Ga3PSb2 (space group P3m1, trigonal), +1.5% shear strain between [0001] and [11-20]
functional: r2SCAN
near-Fermi-level density of states (DOS, window half-width ≈ 0.2 eV): 0.030 states/eV per atom
E(ε) − E(0): 0.631 meV/atom
shear stress τ: 0.520 GPa

C49 TiSi2 (space group Cmcm, orthorhombic), +4.5% uniaxial strain along [001]
functional: r2SCAN
softest optical mode frequency at q = 0 (negative if unstable): 188.6 cm-1

In5GaAs2Sb4 (space group C2), +3% biaxial strain in the (001) plane
functional: PET-OMAD-S (machine-learned potential)
remark: without LO-TO splitting
top zone-centre optical mode: 205 cm-1

Ge4S3Se (space group I4/mmm, tetragonal)
functional: r2SCAN
theoretical band gap: 0.00 eV

LaRh2Zn3 (space group P6/mmm), -1% uniaxial strain along [1-100]
functional: r2SCAN
volume: 17.4 Å3/atom

Mg5ZnO6 (space group P4/mmm, tetragonal)
functional: rigid-ion Morse (force field)
volume: 9.4 Å3/atom

AlB2-type MnB2, +0.75% uniaxial strain along [1-100]
functional: HSE06
theoretical band gap: 0.00 eV
measured: unstrained MnB2 (P6/mmm): band gap = 0 eV (a metal, no gap)

RhIr7 (space group Fm-3m, cubic)
functional: HSE06
volume: 13.9 Å3/atom

CsRbZnSe (space group F-43m)
functional: TASK
m_e*: 0.43 mₑ

Nb2RuNi (space group P4/mmm, tetragonal), on the lattice of W2RuNi
functional: PBEsol+DMFT
largest lasting magnetic moment of any d shell in the paramagnetic regime: 0.070 μB
maximum instantaneous local moment of a d shell: 1.721 μB
mass enhancement factor: 1.183

CoNiGa2 (space group P4/mmm, tetragonal)
functional: optB88-vdW
near-Fermi-level density of states (DOS, window half-width ≈ 0.4 eV): 0.583 states/eV per atom
near-E_F spin polarization: -9.33 %
highest spin magnetic moment among all atomic sites: 0.572 μB

Sr2BiI (space group R-3m)
functional: r2SCAN
remark: without LO-TO splitting
top zone-centre optical mode: 133 cm-1

SrAgGe3 (space group I4mm)
functional: r²SCAN+rVV10
near-Fermi-level density of states (DOS, window half-width ≈ 0.2 eV): 0.247 states/eV per atom

Ni3Zn3Al (space group R-3m, rhombohedral)
functional: HISS
softest optical mode frequency at q = 0 (negative if unstable): 92.90 cm-1

InAl3P3As (space group Pmm2, orthorhombic), +1.5% biaxial strain in the (001) plane
functional: r2SCAN
maximum first-shell bond length around indium: 2.543 Å
strain perpendicular to the (001) plane: -1.540 %

Co2B (space group I4/mcm), at 8 GPa
functional: optB88-vdW
near-Fermi-level density of states (DOS, window half-width ≈ 0.2 eV): 1.039 states/eV per atom
near-E_F spin polarization: -49.46 %
highest spin magnetic moment among all atomic sites: 0.864 μB
measured: Co2B (tetragonal I4/mcm) at ambient pressure: ordered moment = 0.76 μB (for Co, magnetization)

Mg3Zr4Al (space group P4/mmm, tetragonal)
functional: PBEsol
near-Fermi-level density of states (DOS, window half-width ≈ 0.2 eV): 0.786 states/eV per atom
elastic stiffness c11: 80.58 GPa
elastic stiffness c12: 84.11 GPa
elastic stiffness c13: 80.04 GPa
elastic stiffness c33: 89.33 GPa
elastic stiffness c44: 64.80 GPa

SrFe2S4 (space group I4/m)
functional: PBEsol
remark: doubtful: the gap is so narrow that the bands may be crossed or inverted
theoretical smallest valence-to-conduction band gap at the same k-point: 0.404 eV

KNaCdO2 (space group C2/m, monoclinic), on the lattice of RbNaCdO2
functional: B3LYP
theoretical smallest valence-to-conduction band gap at the same k-point: 2.589 eV

BaCdCO3F2 (space group P63/m, hexagonal), on the lattice of BaZnCO3F2
functional: r²SCAN+D4
static dielectric constant: 10.6

LiHg2BSe4 (space group I-4, tetragonal), +3% biaxial strain in the (001) plane
functional: PBEsol
remark: doubtful
static dielectric constant: 19.4

Hf2TiSe6 (space group R-3), +1.5% biaxial strain in the (0001) plane
functional: r²SCAN+D3(BJ)
remark: without LO-TO splitting
top zone-centre optical mode: 241 cm-1

MgScGaO4 (space group Imma)
functional: HISS
theoretical band gap: 5.81 eV

CdZnSSe (space group P63mc, hexagonal)
functional: LDA
ΔE_f: -0.69 eV atom⁻¹

HfPt5 (space group Cmmm, orthorhombic)
functional: r2SCAN
remark: without LO-TO splitting
top zone-centre optical mode: 172 cm-1

Cs2PtF4Cl2 (space group I4/mmm, tetragonal)
functional: MGGAC
theoretical band gap: 2.87 eV

Ta5Ni2 (space group I4/mmm, tetragonal)
functional: r2SCAN
density ρ: 15.26 g/cc
mean nearest-neighbour distance: 2.701 Å
length of lattice vector a: 3.202 Å
cell parameter along the c axis: 21.69 Å
Ni-site bond length averaged over the 14 nearest neighbours: 2.815 Å

TePI (space group P3m1, trigonal)
functional: HSE06+D3
max. Γ phonon freq. (computed cell): 325.4 cm-1

ScAgSn (space group Amm2, orthorhombic)
functional: PET-OMat-S (machine-learned potential)
max. Γ phonon freq. (computed cell): 213.3 cm-1

RuBiSe (space group P21/c)
functional: r²SCAN+D3(BJ)-ATM
m_h* (harmonic average over directions): 0.584 mₑ

CaMoS4 (space group I41/a)
functional: PBEsol
m_h* (harmonic average over directions): 1.057 mₑ
modulus of rigidity (Hill average): 12.52 GPa
E_VRH: 34.21 GPa
elastic stiffness c11: 68.34 GPa
elastic stiffness c12: 34.77 GPa

MgSb4O8 (space group P-1, triclinic)
functional: r2SCAN
volume: 14.4 Å3/atom